First-principles data

BaSi2O5 (barium disilicate) [C2/c] was studied in r²SCAN, where its volume equals 15.3 Å³ per atom. In the lab, BaSi2O5 (C2/c) shows a volume of 15.19 Å³/atom (diffraction).

V8O15 [P-1] was studied in r2SCAN, Reuss's bound at 300 K, where its Reuss bulk modulus at 300 K by r2SCAN equals 199.2 GPa.